DFT results

Task: estimate the LAK result for CsCl-type PdMg.
Answer: volume 16.4 Å³/atom
As measured, it has a volume of 15.78 Å³/atom (diffraction).

Q: What does r²SCAN give for Au3Ag4 in C2/m?
A: The volume is 17.8 Å³/atom.

Q: What does GGA-PBEsol give for magnesium tetraphosphide in P21/c?
A: The volume is 19.3 Å³/atom.
Measurements on MgP4 (P21/c) find a volume of 19.46 Å³/atom (diffraction).

Task: estimate the PET-MAD-S 1.6 (machine-learned potential) result for Cu2AgAsS4 in C2.
Answer: volume 19.6 Å³/atom

Q: What does GGA-PBEsol give for hafnium germanate in P4/nbm?
A: The volume is 10.1 Å³/atom.
When HfGeO4 (I41/a) is measured, the volume is 10.34 Å³/atom (diffraction).

Q: What does PET-OMAD-S (machine-learned potential) give for ScZrSnC in P-6m2?
A: The volume is 17.7 Å³/atom.

Q: What does GGA-PBEsol give for Ba5Se4Te in I4/m?
A: The volume is 36.5 Å³/atom.

Task: estimate the GGA-PBEsol result for TiTa6W in Pm-3.
Answer: volume 17.5 Å³/atom

Task: estimate the MACE-MPA-0 (machine-learned potential) result for Ta6Ni7 in R-3m.
Answer: volume 13.9 Å³/atom

Task: estimate the GGA-PBEsol result for Rh2Pt in Pnma.
Answer: volume 14.0 Å³/atom

Task: estimate the rVV10 result for Hf4ZrSe10 in C2/m.
Answer: volume 25.8 Å³/atom

Task: estimate the GGA-PBEsol result for CsHg2TlTeSe3 in P1.
Answer: volume 35.1 Å³/atom

Task: estimate the GGA-PBEsol result for ScGaAl2O6 in P-3m1.
Answer: volume 10.0 Å³/atom

Task: estimate the rVV10 result for ZrTiVSe6 in Cm.
Answer: volume 23.8 Å³/atom

Q: What does r²SCAN give for InHf3Zr2N4 in Cm?
A: The volume is 14.4 Å³/atom.

Task: estimate the MACE-MPA-0 (machine-learned potential) result for SrCo2Ga5 in Immm.
Answer: volume 17.8 Å³/atom

Task: estimate the PET-OMAD-S (machine-learned potential) result for KCuSe in P63/mmc.
Answer: volume 23.4 Å³/atom
Measurements on it find a volume of 24.06 Å³/atom (diffraction).

Q: What does r²SCAN give for Pu2SbP in P4/mmm?
A: The volume is 27.5 Å³/atom.

Q: What does PET-OMat-S (machine-learned potential) give for Lu4As2SbBi in P2/m?
A: The volume is 26.1 Å³/atom.

Q: What does HSE12 give for LiSrSb in P4/nmm?
A: The volume is 27.7 Å³/atom.
As measured, LiSrSb (Pnma) has a volume of 27.29 Å³/atom (diffraction).

Task: estimate the GGA-PBEsol result for CrMoCN in P-3m1.
Answer: volume 9.0 Å³/atom

Task: estimate the r²SCAN result for Ta3TiRu4Ni4Pt4 in Immm.
Answer: volume 14.0 Å³/atom

Task: estimate the r2SCAN+D3(BJ)-ATM result for YScN2 in I41/amd.
Answer: volume 13.0 Å³/atom

Task: estimate the r2SCAN+D3(BJ) result for B7N4P3 in Cm.
Answer: volume 11.7 Å³/atom

Q: What does HSE12s give for Zr6AlGaSe2 in Amm2?
A: The volume is 21.1 Å³/atom.

Q: What does GGA-PBEsol give for rutile germanium dioxide?
A: The volume is 9.4 Å³/atom.
In experiments on it, the volume is 9.26 Å³/atom (diffraction).

Q: What does SevenNet-l3i5 (machine-learned potential) give for GaAl2N3 in P31m?
A: The volume is 11.0 Å³/atom.

Q: What does GGA-PBEsol give for IrNiCuGa3 in P4mm?
A: The volume is 12.9 Å³/atom.

Q: What does optPBE-vdW give for Y3Sc3RhSi2 in P-62m?
A: The volume is 22.6 Å³/atom.

Task: estimate the MACE-MPA-0+D3(BJ) (machine-learned potential) result for Mg2Al2Se3Te2 in P-3m1.
Answer: volume 25.8 Å³/atom

Task: estimate the r²SCAN result for NiAu2CuSn2 in Immm.
Answer: volume 17.6 Å³/atom

Task: estimate the GGA-PBEsol result for Cs3Ag2I in C2/c.
Answer: volume 53.3 Å³/atom